At the PBEsol level, GeHfSi2Ti2Zr3 (Amm2, no. 38) shows an enthalpy of formation of -0.8 eV atom⁻¹.

At the HSE06 level, Li2O3Ta(010) surface (C2/m, no. 12) (t_film = 4.4 Å) shows a surface energy γ of 2.0 J/m².

According to r2SCAN+D3(BJ), a sheet of TaSe3 (P21/m) (1 layer) has a vacuum work function of 5.2 eV.

According to r2SCAN+D3(BJ), Ti3CuZn2 (P4/mmm) has a density of states N(E) averaged over approximately EF ± 0.2 eV of 1.085 states/eV per atom.

At the PBEsol level, a neutral vacant silver site (16-fold site) in Ag5Sr (F-43m, no. 216) (Ag-rich environment, 24 atoms per supercell) shows an E_form of 0.7 eV.

At the PBEsol level, Nb2Rh3Zn (P4/mmm) shows a K0 of 225 GPa.

According to r2SCAN, HfNZr2(11-20) surface (R-3m, no. 166) (t_film = 9.6 Å) has a surface energy γ of 2.0 J/m².

At the LDA level, TaMo2BC (Pmc21) (remark: doubtful: it includes the strain energy of another functional's geometry) shows a formation energy referenced to the P4/mbm phases of TaMo2B2 and TaMo2C2 of 50.84 meV atom⁻¹.

According to HISS, the (11-20) surface of Hg2Zn3Se2Te3 (R3m) (6.5 Å film) has a computed electronic band gap of 2.2 eV.

At the r2SCAN level, a neutral vacant zinc site in Cd2Te3Zn (P1, no. 1) (simulation box of 36 atoms) shows a mean outward NN displacement Δr around the defect of -0.132 Å and a largest displacement of a host atom of 0.167 Å.

According to r2SCAN, GaIn3P3Sb (Amm2, no. 38) has a K0 of 64 GPa.

According to r2SCAN, niobium at the scandium position in NaCl-type ScSe (1 out of 16) has a density of states N(E) averaged over approximately EF ± 0.4 eV of 0.596 states/eV per atom.

According to r2SCAN+rVV10, neutral hydrogen in an interstitial position in CaF6GaIn (P312, no. 149) (simulation box of 27 atoms) has a total spin magnetic moment of the cell of 1 μ_B and a largest local magnetic moment (spin contribution) of 0.100 μ_B.

According to PBEsol, AgHfPd2 (P4/mmm, no. 123) has a density of states N(E) averaged over approximately EF ± 0.4 eV of 0.346 states/eV per atom.

According to PBEsol+DMFT, MgNi5P2 (Immm, no. 71) has a maximum long-time d-shell magnetic moment in the paramagnetic phase of 0.085 μ_B, a highest instantaneous on-site magnetic moment of the d electrons of 0.986 μ_B and a quasiparticle mass enhancement factor m*/mb of 1.312.

According to r2SCAN, Ni3Pt(010) surface (C2/m, no. 12) (t_film = 5.2 Å) has a density of states N(E) averaged over approximately EF ± 0.2 eV of 1.080 states/eV per atom, a spin polarization near EF of -72.20 % and a largest local magnetic moment (spin contribution) of 0.972 μ_B.

At the PET-OMat-S (machine-learned potential) level, a neutral Ca vacancy in CaPdAs2 (P21/m) (32-atom cell, from the pure elements) shows an E_form of 3.1 eV.

According to PBEsol, SrSnF6 (Fm-3m) (remark: without LO-TO splitting) has a highest Γ-point phonon frequency of 597 1/cm.

In the lab, CrInO3 (Pnma) shows an ordered moment of 2.5 μB (for Cr, at 1.5 K, by neutron diffraction, on a polycrystal). At the r2SCAN level, CrInO3 (R-3, no. 148) shows a mh* (harmonic average over directions) of 2.248 m_0 and a largest local magnetic moment (spin contribution) of 2.597 μ_B.

According to PBEsol, tellurium at the selenium position in Se4SnY5 (I4/m, no. 87) (1 out of 12) has a substitution energy of 1.0 eV.

At the HSE06 level, a neutral germanium-on-tin antisite defect in GeSi4Sn (I-4m2, no. 119) (simulation box of 30 atoms) shows a computed largest gap near EF of 0.916 eV and a computed gap between the highest occupied and lowest unoccupied levels of 0.916 eV.

At the r2SCAN level, a neutral copper-on-manganese antisite defect in CuGa2MnRh4 (P4/mmm, no. 123) (relative to the pure elements, supercell of 32 atoms) (remark: not the ground state) shows an E_form of 1.0 eV.

At the MN15-L level, Cd5HgS2Se4 (P3) shows a computed largest gap near EF of 1.027 eV and a computed gap between the highest occupied and lowest unoccupied levels of 1.027 eV.

At the r2SCAN level, In2Pd9Sb (P4/mmm, no. 123) shows a lattice parameter along the a axis of 3.996 Å and a length of lattice vector c of 12.06 Å.

According to r2SCAN, Sc substituting for Lu in LuO2 (C2/m) (1 in 8) has a lattice parameter along the a axis of 6.733 Å, a b-axis lattice constant of 3.553 Å, a length of lattice vector c of 6.004 Å, a mean dopant–neighbour distance over the 7 closest atoms of 2.211 Å and a relative variation of the volume per atom of -1.603 %.

At the PBEsol level, the (010) surface of PdAu4Al (Amm2) (4.0 Å film) shows a vacuum work function of 5.0 eV.

At the HSE12+SOC level, a (010) film of PbO2 (about 15 Å thick, with Se for the outermost O) (remark: doubtful: this k-mesh is coarse for a metal) shows a vacuum work function of 5.7 eV.

At the PBEsol level, Nb2Ta9 (C2/m, no. 12) shows a computed electronic band gap of 0.0 eV.

At the PBEsol level, IrLaO6Sb(11-20) surface (P312, no. 149) (t_film = 10.6 Å) shows a density of states N(E) averaged over approximately EF ± 0.2 eV of 0.379 states/eV per atom, a spin polarization near EF of -61.10 % and a largest local magnetic moment (spin contribution) of 0.513 μ_B.

At the BEEF-vdW level, AsIn2N(110) surface (Pmc2_1, no. 26) (t_film = 13.5 Å) shows a valence band maximum below the vacuum level of 5.2 eV.

At the HSE06 level, iron at the manganese position in orthorhombic F3KMn (Pnma, no. 62) (1 out of 8) (remark: not the ground state) shows a lattice parameter along the a axis of 5.939 Å, a b-axis lattice constant of 8.370 Å, a length of lattice vector c of 5.953 Å, a mean dopant–neighbour distance over the 6 closest atoms of 2.083 Å and a relative variation of the volume per atom of -0.495 %.

According to r2SCAN+D3(BJ), La3NOS2 (C2/m, no. 12) has an average electron effective mass of 0.98 m_0.